DFT results

Within r2SCAN+rVV10, HgZnGa3As3Se2 (P1) is found to have a density of 6.04 g/cm³, an energy above competing phases of 31 meV/atom and a cohesive energy of 3.07 eV/atom.

Pd3AuB (Pm-3m) was studied in DFT (r2SCAN), where its net magnetic moment equals 0.00 μB per atom.

Within r2SCAN+rVV10, Pa2GeO6 (P-1) is found to have a shear modulus of 54 GPa and a Young's modulus of 142 GPa.

Within r2SCAN+rVV10, Ag2ZnSiSe4 (Pc) is found to have a volume of 23.8 Å³ per atom.

Within DFT (r2SCAN), the (0 0 1) facet of WTe3O12 (P-1) is found to have a surface energy of 1.25 J/m².

Ba16LaBi8In7O48 (Fm-3m) was studied in r2SCANh, where its net magnetic moment equals 0.00 μB per atom.

Na4W5S20 (P1) was studied in r2SCAN+rVV10, where its calculated band gap equals 1.09 eV.

Within DFT (r2SCAN), In5Zr5Nb4N6 (P3m1) is found to have a formation energy of -1.11 eV per atom.

Ba3Ni2PtO9 (Pnma) was studied in r2SCAN+U, where its formation energy equals -1.85 eV per atom.

Within a fit to the RPA's screening (on r2SCAN's bands), IrAsTe (P213) is found to have an inverse range of the screening of 1.38 Å⁻¹.

PbCl4 (C2/c) was studied in r2SCAN+rVV10, where its volume equals 29.5 Å³ per atom. Measurements on PbCl4 (C2/c) find a volume of 30.40 Å³/atom (150 K, diffraction).

rhombohedral NaNbO3 (R3c) was studied in r2SCAN+rVV10, without spin-orbit coupling, over all directions, where its mean electron effective mass equals 1.25 electron masses.

Within DFT (r2SCAN), Ti7Nb2N9 (Fm-3m) is found to have a density of 6.10 g/cm³, an energy above competing phases of 52 meV/atom, a cohesive energy of 6.69 eV/atom and a states at Fermi level of 0.45 per eV per atom.

PtReN2 (P-6m2) was studied in DFT (r2SCAN), where its bulk modulus equals 331 GPa.

Within DFT (r2SCAN), Ag2GaO3 (C2/m) is found to have a bulk modulus of 140 GPa.

Mn9Ag2Al5 (P4/mmm) was studied in DFT (r2SCAN), where its bulk modulus equals 70 GPa.